Calculated properties

C40 VSi$_2$ / r2SCAN / cell volume per atom 12.5 Å^3/atom [experimental value: volume 12.82 Å³/atom (diffraction)]
BaInSi (P63/mmc) / r2SCAN / ρλ along the worst axis 30.5 ×10⁻¹⁶ Ω m²
TlAgPb2Cl6 (#146) / r²SCAN+rVV10 shifted to the HSE06 gap / absorption threshold for vertical transitions at α = 1 μm⁻¹ 4.22 eV / calculated absorption onset relative to the band gap 0.15 eV / absorption threshold for vertical transitions at α = 10 μm⁻¹ 4.28 eV / coefficient of direct absorption for 589 nm light 0.00 per μm / limiting efficiency of a 0.5-micrometre-thick solar cell based on the direct absorption spectrum 0.0 %
Ba$_2$PdAu (P2$_1$/m, monoclinic) / r2SCAN / compression modulus 33 GPa
Na2Fe(CO3)(SO4) (P21/m) / HSE06 / largest sphere-integrated Fe moment magnitude 3.42 μB
Y$_8$Si$_3$AsTe$_4$ (R$\bar{3}$m, rhombohedral) / r²SCAN+rVV10 / main component V$_{zz}$ of the EFG tensor at Si 0.31 ×10²¹ V/m² / quadrupole asymmetry parameter for silicon 0.18 / main component V$_{zz}$ of the EFG tensor at As 0.99 ×10²¹ V/m² / quadrupole asymmetry parameter for arsenic 0.00 / magnitude of e²qQ/h at the As site 7.41 MHz / highest pure quadrupole resonance frequency of arsenic 3.71 MHz
Rb$_2$MoF$_7$ (Pmn2$_1$, orthorhombic) / r²SCAN+U shifted to the HSE06 gap / zero-frequency electronic refractive index 1.53 / optical permittivity ε$_{opt}$ 2.34 / n(589 nm) 1.55 / long-wavelength birefringence 0.030 / birefringence at 589 nm 0.028 / absorption threshold for vertical transitions at α = 1 μm⁻¹ 5.21 eV
V$_{12}$IrAl$_3$ (Pmmm, orthorhombic) / r2SCAN / density of states at the Fermi energy 1.17 per eV per atom
BaAuSn$_3$ (I4mm, tetragonal) / r2SCAN / CIELAB lightness L* 81 / CIELAB a* 0.00 / CIE b* 0.00 / CIE 1976 a,b chroma 1
MgSnAsP (Cc) / r²SCAN+rVV10 / elastic stiffness constant C$_{46}$ -0.4 GPa
Na$_6$Cd$_7$S$_{10}$ (Cm, monoclinic) / r2SCAN / Cd 4d orbital occupancy per atom 10 / occupied Cd 4d band centre relative to the VBM -7.92 eV / S 3p orbital occupancy per atom 5.3 / occupied S 3p band centre relative to the VBM -1.97 eV
LiIr5Be6 (Immm) / r2SCAN / density of states at the Fermi level with spin-orbit coupling 0.34 per eV per atom / cohesive energy per atom with spin-orbit coupling (SOC) 5.22 eV per atom
Ti2CrRh9 (P4/mmm) / r2SCAN / formation energy per atom -0.49 eV per atom
TlSr$_2$PuBr$_8$ (P2/m, monoclinic) / r²SCAN+U / cell volume per atom 38.7 Å^3/atom
Ti$_2$VPd (P4$_2$/mmc, tetragonal) / r2SCAN / cell volume per atom 15.3 Å^3/atom
Ti$_2$S$_3$ (C2/m, monoclinic) / HSE06 / calculated minimum direct band gap 0.52 eV